First-principles data

[GGA-PBEsol] rock-salt LiBr: volume per atom = 19.8 A^3/atom [measured: volume = 20.81 Å³/atom (diffraction)]
[vdW-DF-cx] calcite CaCO3 [R-3c]: volume per atom = 12.2 A^3/atom [measured: volume = 12.20 Å³/atom (diffraction)]
[revPBE] B1 PbS (remark: of the electrons alone, at long wavelengths): optical index n = 3.82, optical anisotropy Δn = 0.000 [measured: refractive index = 3.9 (at 589 nm)]
[PBE0] MgCu2-type Al2Gd: shear modulus of a randomly oriented polycrystal = 67.9 GPa, E_iso = 160 GPa, Poisson's ratio (polycrystalline average) = 0.177, c11 = 183 GPa, c12 = 32.3 GPa, c13 = 32.3 GPa [measured: C11 = 169.3 GPa (4 K, measured elastic constants), C12 = 34.92 GPa (4 K, measured elastic constants)]
[B3LYP] Sc2ZnS4 thiospinel: calculated bandgap = 2.01 eV [measured: band gap = 2.1 eV (spinel)]
[r2SCAN0] wurtzite CdS [P63mc]: formation energy = -0.89 eV/atom [measured: formation enthalpy = -161.9 kJ/mol (greenockite, 298.15 K)]
[SCAN] NaInTe2O6 [Pbca, #61]: volume per atom = 14.9 A^3/atom [measured: volume = 14.96 Å³/atom (298 K, diffraction)]
[PBE0] strontium bismuth niobium oxide (SrBi2Nb2O9) [Cmc21, #36] (remark: the highest polar mode's): zone-center TO phonon frequency = 905 cm⁻¹